DFT results

crystal & symmetry & method & remark & result & expt. \\
\hline
FeAlO3 & R-3 & HSE06 & - & calculated minimum vertical gap between the valence and conduction bands 3.54 eV; D$_{calc}$ 4.67 g cm⁻³; decomposition energy (negative if stable) 38 meV atom⁻¹ & - \\
TlBi7Ge6O24 & R3 & r2SCANh & - & calculated minimum vertical gap between the valence and conduction bands 3.04 eV; calculated fundamental gap including spin–orbit effects 2.84 eV; D$_{calc}$ 7.19 g cm⁻³; decomposition energy (negative if stable) 23 meV atom⁻¹ & - \\
pyrochlore Pr$_2$Zr$_2$O$_7$ & - & HSE06 & 4f levels left out & calculated minimum vertical gap between the valence and conduction bands 5.33 eV; calculated fundamental gap including spin–orbit effects 5.28 eV & - \\
Ag$_2$PdP$_2$O$_7$ & C2/c & HSE06 & - & calculated minimum vertical gap between the valence and conduction bands 3.33 eV; calculated fundamental gap including spin–orbit effects 3.20 eV & - \\
CdSeO$_3$ & Pnma & HSE06 & - & calculated minimum vertical gap between the valence and conduction bands 4.91 eV; calculated fundamental gap including spin–orbit effects 4.75 eV & - \\
Ca2Nb2O7 & P21 & HSE06 & - & calculated minimum vertical gap between the valence and conduction bands 4.70 eV; D$_{calc}$ 4.49 g cm⁻³; decomposition energy (negative if stable) -20 meV atom⁻¹ & density = 4.39 g/cm³ \\
CuInSnS$_4$ & P4$_3$22 & HSE06 & - & calculated minimum vertical gap between the valence and conduction bands 1.93 eV; calculated fundamental gap including spin–orbit effects 1.75 eV & CuInSnS4 (I-4): band gap = 1.4 eV (nanostructure, UV-vis absorption); CuInSnS4 (alloy, Fd-3m): band gap = 1.58 eV (80 K, photoluminescence) \\
beta-SrCN$_2$ & - & HSE06 & - & calculated minimum vertical gap between the valence and conduction bands 5.42 eV; calculated fundamental gap including spin–orbit effects 4.41 eV & - \\
InAl$_2$N$_3$ & Cmc2$_1$ & HSE06 & - & calculated minimum vertical gap between the valence and conduction bands 3.51 eV; calculated fundamental gap including spin–orbit effects 3.50 eV & - \\
Na2O2 & Immm & HSE06 & - & calculated minimum vertical gap between the valence and conduction bands 4.20 eV; D$_{calc}$ 2.47 g cm⁻³; decomposition energy (negative if stable) -71 meV atom⁻¹ & Na2O2 (hexagonal, P-62m): density = 2.6 g/cm³ \\
Cs2HfO3 & Cmcm & HSE06 & - & calculated minimum vertical gap between the valence and conduction bands 5.53 eV & - \\
BaC$_4$O$_4$ & I4/mcm & HSE06 & - & calculated minimum vertical gap between the valence and conduction bands 4.25 eV; calculated fundamental gap including spin–orbit effects 4.14 eV & - \\
lithium niobate-type MgGeO$_3$ & - & HSE06 & - & calculated minimum vertical gap between the valence and conduction bands 4.71 eV; calculated fundamental gap including spin–orbit effects 4.64 eV & MgGeO3 (Pbca): optical gap = 5.68 eV (polycrystal, 295 K, diffuse reflectance) \\
rock-salt PbSe & Fm$\bar{3}$m & HSE06 & - & calculated minimum vertical gap between the valence and conduction bands 0.79 eV; calculated fundamental gap including spin–orbit effects 0.22 eV & smallest direct gap = 0.29 eV (rocksalt, 300 K), band gap = 0.26 eV (rocksalt, direct) \\
Sb2Te2S & R-3m & HSE06 & - & calculated minimum vertical gap between the valence and conduction bands 0.30 eV; calculated fundamental gap including spin–orbit effects 0.06 eV & - \\
ilmenite NaBiO$_3$ & R$\bar{3}$ & HSE06 & - & calculated minimum vertical gap between the valence and conduction bands 2.87 eV; calculated fundamental gap including spin–orbit effects 2.81 eV; D$_{calc}$ 6.47 g cm⁻³; decomposition energy (negative if stable) -7 meV atom⁻¹ & optical gap = 2.6 eV (at an unstated temperature), density = 6.5 g/cm³ (given as relative density) \\
Mg$_2$Ga$_2$SeS$_4$ & P3m1 & HSE06 & - & calculated minimum vertical gap between the valence and conduction bands 2.29 eV & - \\
Ga$_2$SnTe & I$\bar{4}$2d & HSE06+D3 & - & calculated minimum vertical gap between the valence and conduction bands 0.88 eV; calculated fundamental gap including spin–orbit effects 0.68 eV; D$_{calc}$ 5.58 g cm⁻³; decomposition energy (negative if stable) 46 meV atom⁻¹ & - \\
InAsS$_4$ & I$\bar{4}$ & HSEsol & - & calculated minimum vertical gap between the valence and conduction bands 3.38 eV; calculated fundamental gap including spin–orbit effects 2.97 eV; D$_{calc}$ 3.46 g cm⁻³; decomposition energy (negative if stable) 75 meV atom⁻¹ & - \\
Cd2ZnSe3 & Cc & HSE06 & - & calculated minimum vertical gap between the valence and conduction bands 1.75 eV; calculated fundamental gap including spin–orbit effects 1.62 eV & Cd2ZnSe3 (alloy, P63mc): band gap = 1.99 eV (295 K, photoluminescence) \\
melilite-type Sr$_2$MgGe$_2$O$_7$ & - & HSE06 & - & calculated minimum vertical gap between the valence and conduction bands 5.60 eV; D$_{calc}$ 4.24 g cm⁻³; decomposition energy (negative if stable) -18 meV atom⁻¹ & - \\
Rb$_3$PS$_4$ & Pnma & HSE06 & - & calculated minimum vertical gap between the valence and conduction bands 4.08 eV; calculated fundamental gap including spin–orbit effects 4.07 eV & - \\
γ-In$_2$Se$_3$ & - & r2SCANh & - & calculated minimum vertical gap between the valence and conduction bands 2.11 eV; calculated fundamental gap including spin–orbit effects 2.02 eV; D$_{calc}$ 5.21 g cm⁻³; decomposition energy (negative if stable) -23 meV atom⁻¹ & band gap = 2.0 eV (γ, approximate); In2Se3 (phase not stated): density = 5.67 g/cm³ (300 K) \\
LiGe$_2$P$_3$ & Cmc2$_1$ & r2SCAN & - & calculated minimum vertical gap between the valence and conduction bands 1.63 eV & - \\